Calculated properties

At the DFT-HSE06 level, Co2Sb2TeS (space group P21) (remark: doubtful) shows a theoretical band gap of 0.24 eV. According to DFT-PBEsol, a (0 0 1)-oriented Zr6Zn5In surface (space group Immm) (d_slab = 19.6 Å) has a theoretical band gap of 0.00 eV. According to r2SCAN+SOC, the (101) surface of RhPt2Zn3 (space group P4/mmm) (11.4 Å film) has a theoretical band gap of 0.00 eV. At the DFT-r2SCAN level, the (11-20) surface of Ca3La2 (space group R-3m) (5.6 Å film) shows a theoretical band gap of 0.00 eV. According to rMS-RPBEl, Pd2Au7 (space group P-31m) has a theoretical band gap of 0.00 eV. According to HISS, the (1 0 1) facet of Li2O (lithia) (space group P42/mnm) (d_slab = 12.4 Å) has a theoretical band gap of 4.71 eV. Measurements on bulk Li2O (Fm-3m) find a band gap of 8.0 eV (single crystal). According to PBEsol+D3(BJ), the (0 0 1) facet of BeP2 (beryllium diphosphide) (space group P21/c) (d_slab = 3.4 Å) has a theoretical band gap of 0.96 eV. According to DFT-HSE06, PbF3 (space group Fm-3m) has a theoretical band gap of 3.49 eV. According to DFT-HSE06, the (100) surface of Mg7Sn (space group I4/mmm) (6.7 Å film) has a theoretical band gap of 0.00 eV. At the DFT-HSE06 level, a (10-10)-oriented film of MgSc3In2 (~9 Å slab cut parallel to {211} of the cubic parent structure, with Al occupying the outermost In sites) shows a theoretical band gap of 0.00 eV. According to rVV10, a sheet of PbMnBr4 (space group P2/m) (2 layers) has a theoretical band gap of 1.82 eV. According to WC, a (010) film of TiSi (about 8 Å thick, with Ta for the outermost Ti) has a theoretical band gap of 0.00 eV. According to DFT (LDA), a (1 1 0)-oriented HfPdAgIn surface (space group F-43m) (d_slab = 11.6 Å) has a theoretical band gap of 0.00 eV. At the TASK level, MoCl4 (molybdenum tetrachloride) (space group C2/m) shows a theoretical band gap of 0.32 eV. At the optB86b-vdW level, a (11-20)-oriented SrCaAu2Sn2 surface (space group P-3m1) (d_slab = 9.6 Å) shows a theoretical band gap of 0.00 eV. According to DFT-r2SCAN, BaMgAg2In (space group I-4m2) has a theoretical band gap of 0.00 eV. According to DFT-PBEsol, a (10-10)-oriented SrAu2Cu surface (space group R-3m) (d_slab = 7.7 Å) has a theoretical band gap of 0.00 eV. At the DFT-HSE06 level, a (10-11)-oriented Fe3Ga2 surface (space group R-3m) (d_slab = 10.1 Å) shows a theoretical band gap of 0.00 eV. According to DFT-HSE06, a (0 0 1)-oriented YSeO3F surface (space group P21/c) (d_slab = 7.0 Å) has a theoretical band gap of 6.07 eV. At the r2SCAN+rVV10 level, ordered Mg0.25Zn0.75O (space group Cmcm) shows a theoretical band gap of 1.88 eV. Experiment gives Mg0.25Zn0.75O (alloy, wurtzite, P63mc) a band gap of 3.8 eV (film, 300 K, optical absorption). At the TASK level, Pb6S2Te3Se (space group Cm) shows a theoretical band gap of 1.44 eV. According to DFT-PBEsol, a (3 1 1)-oriented α-tin surface (space group Fd-3m) (H-passivated thin film, t = 7.9 Å) has a theoretical band gap of 0.95 eV. When bulk Sn (α, Fd-3m) is measured, the band gap is 0.0 eV (300 K). At the DFT-PBEsol level, a (10-10)-oriented CoPtCu4 surface (space group P-3m1) (d_slab = 4.5 Å) shows a theoretical band gap of 0.00 eV. At the HSEsol level, Pt2Si (diplatinum silicide) (space group I4/mmm) shows a theoretical band gap of 0.00 eV. According to DFT-HSE06, a (1 0 0)-oriented MnPdP surface (space group P4/nmm) (d_slab = 3.6 Å) has a theoretical band gap of 0.00 eV. At the HSE12s level, RhNi4 (space group I4/mmm) shows a theoretical band gap of 0.00 eV. At the vdW-DF3-opt2 level, the (010) surface of LiCNS (space group Pnma) (5.4 Å film) (remark: doubtful: the cells may differ in a second way, such as a distortion that only some of them made, so their differences needn't come from the stated change) shows a theoretical band gap of 3.80 eV. According to DFT-r2SCAN, Cs2AsP2 (space group C2/m) has a theoretical band gap of 0.90 eV. According to DFT-r2SCAN, Ba4SeTe3 (space group Cmmm) has a theoretical band gap of 2.00 eV. According to DFT-HSE06, a (1 0 0)-oriented Co2NiAl surface (space group I-4m2) (d_slab = 7.3 Å) has a theoretical band gap of 0.00 eV. According to DFT-HSE06, a (10-11)-oriented EuCd2Sb2 surface (space group P-3m1) (d_slab = 10.7 Å) (remark: doubtful) has a theoretical band gap of 0.73 eV. In experiments on bulk EuCd2Sb2 (P-3m1), the band gap is 0.52 eV (4 K, infrared transmission edge). According to vdW-DF-cx, a (1 0 0)-oriented CaPtCuGa2 surface (space group I-4m2) (d_slab = 4.1 Å) has a theoretical band gap of 0.00 eV.